At the r2SCAN level, a (100)-oriented Bi$_{12}$RhTa$_2$ReO$_{28}$ surface (space group #1) (remark: may be polar) shows a surface energy σ of 0.61 J m-2. According to r2SCAN, ThMn$_7$Pt$_{24}$ (space group #123) has a shear modulus of 66 GPa and a tensile modulus of 180 GPa. At the r2SCAN level, the (0001) surface of BaThS2 (space group R-3m) shows a surface energy σ of 0.84 J m-2. At the HSE06 with spin-orbit coupling level, Na2MgSbBr (space group P4/nmm) shows an offset of the lowest direct bandgap above the fundamental bandgap (HSE06 hybrid functional with spin–orbit interaction) of 0.02 eV and a HSE06 band gap reduction due to spin-orbit coupling of 0.17 eV. At the HSE06 level, Li$_4$ZnGe$_2$Te$_3$S$_4$ (space group #9) shows a calculated direct band gap of 2.71 eV and a calculated band gap in the presence of spin-orbit coupling of 2.48 eV. At the r2SCAN level, Fe2CoGe (space group F-43m) shows a shear modulus of 76 GPa and a tensile modulus of 201 GPa. At the r2SCAN+rVV10 level, a (100)-oriented Tl$_3$ZnCl$_5$ surface (space group #140) shows a surface energy σ of 0.29 J m-2. According to r2SCAN+rVV10, the (001) surface of NiGaF7 (space group Pmma) has an ionization potential (semilocal DFT) of 10.20 eV and an electron affinity E$_{ea}$ calculated with a semilocal XC functional of 9.64 eV. At the r2SCAN level, a (0001)-oriented D019 YAl$_3$ surface (space group #194) shows a WF of 4.02 eV. At the r2SCAN+rVV10 level, the (10-17) surface of CaLa4O2N3 (space group R-3m) shows a surface energy σ of 1.05 J m-2. At the r2SCAN+U level, GeV$_2$O$_6$ (space group #2) shows a cell volume per atom of 10.3 Å³ per atom. At the r2SCAN+rVV10 level, VO(AsO4) (space group P21/c) shows a shear modulus of 24 GPa and a tensile modulus of 60 GPa. According to r2SCAN, ThSiSe (space group #139) has a magnetization M of 0.00 μ_B/atom. At the r2SCAN+rVV10 level, a (100)-oriented LaRhO$_3$ surface (space group #62) (remark: about 0.5 eV more on a face of like energy) shows an electron affinity E$_{ea}$ calculated with a semilocal XC functional of 3.67 eV and an ionization potential (semilocal DFT) of 4.54 eV. According to r2SCAN+rVV10, a (11-4)-oriented Tl$_3$Sc(AsO$_4$)$_4$ surface (space group #12) has an ionization potential (semilocal DFT) of 7.91 eV and an electron affinity E$_{ea}$ calculated with a semilocal XC functional of 6.28 eV. According to TASK, Hf3N4 (space group Pnma) has a calculated min. direct gap minus E$_g$ (TASK mGGA) of 0.00 eV. According to HSEsol, Ca2PdSn(SO4)6 (space group R3) has a cell volume per atom of 13.9 Å³ per atom. According to band alignment in G0W0 (on r2SCAN's bands), the (31-2) facet of La$_2$O$_2$(CO$_3$) (space group #15) has an ionisation energy of the most stable surface (G₀W₀) of 6.78 eV and a depth of the G0W0 conduction band minimum below the vacuum level at the most stable surface of 0.29 eV. At the r2SCAN+rVV10 level, GdSb$_{17}$As$_6$TeS$_{35}$ (space group #1) shows a cell volume per atom of 24.7 Å³ per atom. According to r2SCAN, Er$_6$NiAl$_5$O$_{18}$ (space group #2) (remark: 4f moments left out; the magnetic order is undecided) has a magnetization M of 0.03 μ_B/atom. At the HSE06 level, quartz-type GaPO$_4$ shows a calculated direct band gap of 6.77 eV and a crystal density of 3.42 g/cm³. Experimentally, it has a band gap of 7.1 eV and a density of 3570 kg/m³. At the r2SCAN level, IrAg$_{12}$Au$_7$Zn$_8$ (space group #160) shows a crystal density of 12.26 g/cm³, an energy above the convex hull of competing phases of 119 meV/atom, a cohesive energy of 2.79 eV per atom and a density of states at the Fermi level of 0.28 per eV per atom. According to r2SCAN, MnFeRh$_2$ (space group #225) has a maximum local magnetic moment of 3.88 μB, a magnetisation μ$_{0M}$ of 1.92 T, an absolute value of the spin polarization at E$_F$ of 63 % and a ferromagnetic stabilization energy relative to the lowest competing magnetic order of 45.3 meV per magnetic atom. At the r2SCAN level, Co$_2$TaGe (space group #139) shows a cell volume per atom of 12.9 Å³ per atom.